First-principles data

WMoN2 (P3m1) by PBEsol → ΔH<sub>f</sub> -0.25 eV per atom
HfZr<sub>2</sub>Ti<sub>3</sub>N<sub>6</sub> (P1), neutral missing N atom (v<sub>N</sub>) (next to 1 Hf, 3 Ti and 2 Zr), 36-atom supercell, referenced to the pure elements by r2SCAN → E<sub>f</sub> 3.28 eV
Cd<sub>3</sub>SSe<sub>2</sub> (Cm), neutral missing Se atom (v<sub>Se</sub>) (site 3 of 4), 36-atom supercell, referenced to the pure elements by r2SCAN+D3(BJ) (remark: doubtful: it includes the strain energy of another functional's geometry) → E<sub>f</sub> 3.02 eV
MgZnO2 (R-3m), (11-20) surface, 4.6 Å film by PBE → calculated smallest valence-to-conduction band gap at the same k-point 0.246 eV [expt.: MgZnO2 (alloy, P63mc): band gap 4.5 eV (film)]
ordered Sr<sub>0.5</sub>Ca<sub>0.5</sub>TiO<sub>3</sub> (I-42m), neutral missing Ca atom (v<sub>Ca</sub>), 40-atom simulation cell by PBEsol (remark: doubtful) → total spin moment m<sub>s</sub> of the cell 0.200 μB, maximum site-projected spin moment 0.014 μB
VNiSi (F-43m), (110) surface, 3.8 Å film by PBE (remark: doubtful) → D(E) averaged from about 0.2 eV below to about 0.2 eV above E<sub>F</sub> 0.342 states/eV per atom, spin polarization near the Fermi level 62.65 %
ordered In<sub>0.5</sub>Ga<sub>0.5</sub>As<sub>0.375</sub>P<sub>0.625</sub> (Amm2) by PBE → average volume per atom 24.6 Å^3/atom
AuH<sub>4</sub>CoO<sub>4</sub> (P-1) by r2SCAN+rVV10 (remark: doubtful) → D(E) averaged from about 0.2 eV below to about 0.2 eV above E<sub>F</sub> 0.196 states/eV per atom, spin polarization near the Fermi level 78.58 %
SnBi<sub>2</sub>Sb<sub>2</sub>Te<sub>7</sub> (P-3m1), substitutional Si on the Sb site (Si<sub>Sb</sub>), dopant: Si, 16.7% by r2SCANh (remark: doubtful) → total spin moment m<sub>s</sub> of the cell 0.000 μB, maximum site-projected spin moment 0.000 μB
alpha-quartz SiO2 (P3121), neutral O interstitial, 27-atom cell by PBEsol → largest displacement of a host atom 0.856 angstrom
TiBi<sub>2</sub>AlO<sub>6</sub> (11-20) surface (R-3), 11.1 Å thick film by PET-OMAD-S (machine-learned potential) → γ<sub>surf</sub> 0.40 J m⁻²
Li8Ge2SO7 (Pm) by SevenNet-0+D3(BJ) (machine-learned potential) → compression modulus 72 GPa
CaPd5 (P6/mmm) by PBE → D(E) averaged from about 0.4 eV below to about 0.4 eV above E<sub>F</sub> 0.809 states/eV per atom
BaSrF2Cl2 (Imma), (110) surface, 6.5 Å film by revTPSS → EA 1.20 eV
MnP-type zirconium monotelluride (001) surface (Pnma), 3.5 Å thick film by LDA → work function φ 4.04 eV
TiSi2-type titanium digermanide (010) surface, 10.8 Å thick film by PBE → D(E) averaged from about 0.2 eV below to about 0.2 eV above E<sub>F</sub> 0.544 states/eV per atom
ordered Hf<sub>0.75</sub>Zr<sub>0.25</sub>Se<sub>2</sub> (P-3m1) by HSE06@PBE → calculated bandgap 0.92 eV
In3GaP2As2 (P3m1) by PBEsol → calculated energy separation between the highest filled and lowest empty states 0.000 eV
bismuth oxyselenide (Bi<sub>2</sub>O<sub>2</sub>Se) (I4/mmm), (101) surface plane, 11.1 Å thick film by PBE (remark: doubtful: it includes the strain energy of another functional's geometry) → γ<sub>surf</sub> 0.33 J m⁻²
TlAuP<sub>2</sub> (R3m), neutral Au-on-P antisite defect (Au<sub>P</sub>) (next to 1 Au and 3 Tl), 28-atom supercell, referenced to the pure elements by r2SCAN+rVV10 (remark: doubtful: it includes the strain energy of another functional's geometry) → E<sub>f</sub> -0.16 eV
ordered Sn<sub>0.5</sub>Ge<sub>0.5</sub> (10-10) surface (P6<sub>3</sub>mc), H-capped slab of thickness 7.5 Å by PBEsol → EA 3.72 eV
rutile VO2 (P42/mnm), (001) surface, 5.7 Å film by PBE → D(E) averaged from about 0.2 eV below to about 0.2 eV above E<sub>F</sub> 0.495 states/eV per atom, spin polarization near the Fermi level 99.21 %, maximum site-projected spin moment 1.124 μB
hafnium(IV) selenide (HfSe<sub>2</sub>) (P-3m1), substitutional N on the Se site (N<sub>Se</sub>), -0.5% equibiaxial strain parallel to (0001), N doping level 25% by r2SCAN+rVV10 (remark: doubtful: the moment doesn't fit the electron count, so bands are partly filled on this k-mesh) → total spin moment m<sub>s</sub> of the cell 0.754 μB, maximum site-projected spin moment 0.311 μB
SnGeO4 (P21212), (010) surface, 10.2 Å film by PBE+D3(BJ) → EA 6.05 eV